Calculated properties

Crystal  Space group  Case  Method  Volume [Å^3/atom]  experimental value
KCdSb  P4/nmm, #129  -  r²SCAN  32  -
HfZrGe<sub>2</sub>O<sub>8</sub>  P-4m2, #115  -  PBE  11  -
Sc2BiFeO6  R3  +3% biaxial strain in the (11-20) plane  PBEsol  12  -
Pt<sub>2</sub>CuAl  P4/mmm, #123  -  PET-OMat-S (machine-learned potential)  14  -
PdHfO<sub>3</sub>  R-3, #148  -  PBE  13  -
TiAg  Pm-3m, #221  -  EAM (force field)  18  TiAg (P4/mmm): volume 17.17 Å³/atom (diffraction)
In<sub>3</sub>As<sub>2</sub>Sb  P1, #1  -  LDA  30  -
TiTaNb<sub>2</sub>N<sub>4</sub>  P4/mmm, #123  at 3 GPa  PBE  10  -